Simulation summary

r²SCAN run on Ru3P2 in P-3 finished: formation energy from the elements = -0.6 eV atom⁻¹
r²SCAN run on rhombohedral Y2Co3Si (01-12) surface in R-3m, no. 166 finished: surface energy = 1.5 J/m²
RPBE run on orthorhombic ErAsSe (100) surface in Pnma, no. 62 (remark: on (100), C nearest to Er, O to Er and Se) finished: dissociative adsorption barrier of gas-phase CO2 (RPBE) = 3.614 eV, transition-state energy E_TS for dissociative adsorption of CO2 with the RPBE functional = 3.61 eV
r²SCAN run on orthorhombic H5BNCl in Cmc21, no. 36 finished: clamped-ion permittivity ε_∞ computed with the r2SCAN functional = 2.52
r²SCAN run on trigonal Ba24Hf5WO36 in P-3, no. 147 (remark: the magnetic order is undecided) finished: magnetic moment = 0.0 μ_B/atom
r2SCAN+rVV10 run on monoclinic ordered Hg0.625Cd0.375 in C2/m, no. 12 finished: magnetic moment = 0.0 μ_B/atom
r²SCAN run on cubic Ca3Pt2In in Fd-3m, no. 227 finished: formation energy from the elements = -0.7 eV atom⁻¹
the study of a defect (r2SCAN+rVV10, against HSE06's band edges) run on rhombohedral Te7O6F30 in R-3, no. 148, P_Te finished: ΔH_f of the defect at E_F = E_VBM + E_g/2 in its most favorable growth limit = 2.96 eV
r²SCAN run on monoclinic La3AgSn3 (001) surface in C2/m, no. 12 finished: surface energy = 0.8 J/m²
r²SCAN run on hcp Dy finished: average volume per atom = 32 Å³/atom [lab value: volume = 31.52 Å³/atom (diffraction)]
r²SCAN run on monoclinic MnZn8 in C2/m, no. 12 finished: mass density = 6.92 g/cm^3, formation energy with respect to competing phases = 126 meV per atom, E_coh = 1.59 eV atom⁻¹, density of states at the Fermi energy = 0.35 per eV per atom
r²SCAN run on tetragonal La2Ni3IrSi4 in P4mm, no. 99 finished: formation energy from the elements = -0.8 eV atom⁻¹
r²SCAN run on triclinic Zn15OsO16 in P1, no. 1 (remark: the magnetic order is undecided) finished: maximum local moment m_max = 0.76 μB, net magnetization = 0.06 T, lowest energy among non-FM spin configurations, referenced to FM = 0.0 meV per magnetic atom
r²SCAN run on tetragonal Sm2Cu2Tl in P4/mbm, no. 127 (remark: 4f levels left out) finished: calculated E_gap = 0.0 eV
r²SCAN run on Hf3Cu4Ge2 in P-62m, (11-20) surface, slab: large finished: F adsorption energy (r2SCAN) = -2.69 eV
r²SCAN run on tetragonal MnFe3 (102) surface in P4/mmm, no. 123 finished: surface energy = 2.3 J/m²